Computed values

Within DFT (PBEsol), ordered Mg0.5Zn0.5S (No. 156) (uniaxial [1-100] strain of +1%) (remark: without LO-TO splitting) is found to have a top zone-centre optical mode of 363 cm⁻¹.

Within DFT (PBEsol), ScAlN2 (Cmmm) is found to have an elastic Debye temperature θD of 970.0 K.

CoGa2Al6 (No. 189) was studied in DFT (PBEsol) (remark: without LO-TO splitting), where its top zone-centre optical mode equals 326 cm⁻¹.

Na2SiGeH6 (No. 6) was studied in DFT (PBEsol), where its directionally averaged hole effective mass (harmonic mean) equals 0.754 m0, its polycrystalline shear modulus in the Voigt-Reuss-Hill approximation equals 9.82 GPa, its Young's modulus E in the Hill approximation equals 24.51 GPa, its Poisson's ratio (Voigt–Reuss–Hill average) equals 0.248 and its isotropic aggregate VP equals 3.843 km/s.

Within HSE06 hybrid DFT, Mg2CuAlSe4 (No. 121) (ε_biax = +1.5% in the (100) plane) is found to have a length of lattice vector c of 11.66 Å, a crystallographic density Dx of 3.874 g/cc, a mean nearest-neighbour (NN) spacing of 2.461 Å, a shortest Se–neighbor distance in the first coordination shell of 2.409 Å, a maximum distance from Se to its first-shell neighbors of 2.574 Å and a relative change in the (100) interplanar spacing of -1.963 %.

SrAlO3 (No. 221) ([110], [001] shear strain component = +1.5%) was studied in CHGNet 0.3.0 (machine-learned potential) (remark: without LO-TO splitting), where its top zone-centre optical mode equals 568 cm⁻¹.

NdIr2 (No. 227) was studied in HSE06 hybrid DFT, where its average volume per atom equals 18.4 Å³/atom. As measured, it has a volume of 18.33 Å³/atom (diffraction).

Cs2NiF5 (P4/mmm) (-1.2% uniaxial strain along [001]) was studied in HSE06 hybrid DFT, where its net magnetic moment μ equals 0.00 μ_B/atom.

Within rVV10, Ti2S2SeTe (P3m1) is found to have an average volume per atom of 22.6 Å³/atom.

Within DFT-LDA, SrCaBi4O8 (No. 8) (remark: doubtful) is found to have a directionally averaged hole effective mass (harmonic mean) of 1.885 m0.

Within HISS, ScAsS2 (No. 15) is found to have a computed VBM–CBM gap of 0.00 eV.

ordered Mo0.5W1.5Ta (No. 164) was studied in SCAN+rVV10, where its electronic density of states near the Fermi level (within about 0.2 eV) equals 0.421 states/eV per atom.

Within r2SCAN+D3(BJ)-ATM, YAgSSe (No. 166) is found to have an ε(0) of 18.6.

Within DFT (PBEsol), Zn2ZrTi (P4mm) is found to have an electronic density of states near the Fermi level (within about 0.2 eV) of 0.781 states/eV per atom, a Fermi velocity averaged over the Fermi surface of 3.077 10⁵ m/s, a polycrystalline shear modulus in the Voigt-Reuss-Hill approximation of 48.10 GPa, a Young's modulus E in the Hill approximation of 125.5 GPa, a C11 of 149.6 GPa and a C12 of 73.50 GPa.

Within DFT (PBEsol), Ga4NP2As (No. 121) ([110], [001] shear strain component = +3.6%) is found to have an E(ε) − E(0) of 5.496 meV per atom and a τ of 2.715 GPa.

Ca3Nb2O8 (No. 12) was studied in r2SCAN meta-GGA, where its ε(0) equals 17.9. As measured, Ca3Nb2O8 (phase not stated) has a static permittivity of 38 (ceramic, at 5.9 GHz).

In2NbVO8 (No. 3) was studied in DFT (PBEsol), where its elastic Debye temperature θD equals 452.5 K.

MgAg2SiS4 (I-42m) was studied in r2SCAN meta-GGA, where its electron effective mass equals 0.25 m0.

Within r2SCAN meta-GGA, Li3Tl2Br5 (No. 12) (ε_biax = +1% in the (001) plane) is found to have an average volume per atom of 28.1 Å³/atom.

Within SCAN+rVV10, nickel(II) sulfide (No. 225) is found to have an electronic density of states near the Fermi level (within about 0.4 eV) of 0.639 states/eV per atom.

ordered ZnS0.25Se0.75 (No. 8) (ε_biax = -1.5% in the (001) plane) was studied in B1WC, where its computed smallest direct gap equals 2.396 eV.

Mg3ZnO4 (Pmmm) (-3% uniaxial strain along [010]) was studied in r2SCAN meta-GGA, where its a-axis lattice constant equals 3.011 Å, its length of lattice vector b equals 4.087 Å, its length of lattice vector c equals 6.017 Å, its crystallographic density Dx equals 4.537 g/cc, its mean nearest-neighbour (NN) spacing equals 2.044 Å and its shortest Mg–neighbor distance in the first coordination shell equals 2.044 Å.

Ni2InSb (No. 187) was studied in PET-OMat-S (machine-learned potential), where its polycrystalline shear modulus in the Voigt-Reuss-Hill approximation equals 37.03 GPa, its Young's modulus E in the Hill approximation equals 99.64 GPa, its C11 equals 140.7 GPa, its C12 equals 99.53 GPa, its C13 equals 81.57 GPa and its C33 equals 160.5 GPa.

Ni2AgSn2 (No. 156) was studied in r2SCAN meta-GGA, where its crystallographic density Dx equals 9.081 g/cc, its mean nearest-neighbour (NN) spacing equals 2.590 Å, its a-axis lattice constant equals 4.271 Å, its length of lattice vector c equals 5.357 Å and its avg. NN distance at the Ni site (11 neighbors) equals 2.716 Å.

KYSeTe (R3m) was studied in PET-MAD-S 1.6 (machine-learned potential), where its average volume per atom equals 32.3 Å³/atom.

KLi2P (No. 160) was studied in BLYP, where its lowest optical-branch frequency at the BZ center (negative for an imaginary mode) equals 63.25 cm⁻¹.

Within DFT (PBEsol), full-Heusler MnFe2Si ([110], [001] shear strain component = +3.6%) (remark: without LO-TO splitting) is found to have a top zone-centre optical mode of 381 cm⁻¹.

MgSc2HfO6 (No. 146) was studied in HISS, where its computed smallest direct gap equals 7.367 eV.

beta-molybdenum monoboride (No. 63) ((010) biaxial strain, ε∥ = +1%, ε⊥ = 0) was studied in r2SCAN meta-GGA, where its electronic density of states near the Fermi level (within about 0.2 eV) equals 0.430 states/eV per atom, its Fermi velocity averaged over the Fermi surface equals 5.972 10⁵ m/s, its E(ε) − E(0) equals 4.765 meV per atom and its average in-plane stress (σxx + σyy)/2 (tensile > 0) equals 7.142 GPa.

Within r2SCAN+rVV10, SnC2N2O2 (P-1) is found to have a directionally averaged hole effective mass (harmonic mean) of 1.148 m0.

Within r2SCAN+D3(BJ)-ATM, Mg2CuInS4 (I-42m) is found to have an average volume per atom of 21.7 Å³/atom.

Within DFT (PBEsol), In3Al3N2As4 (No. 156) is found to have an elastic Debye temperature θD of 320.8 K.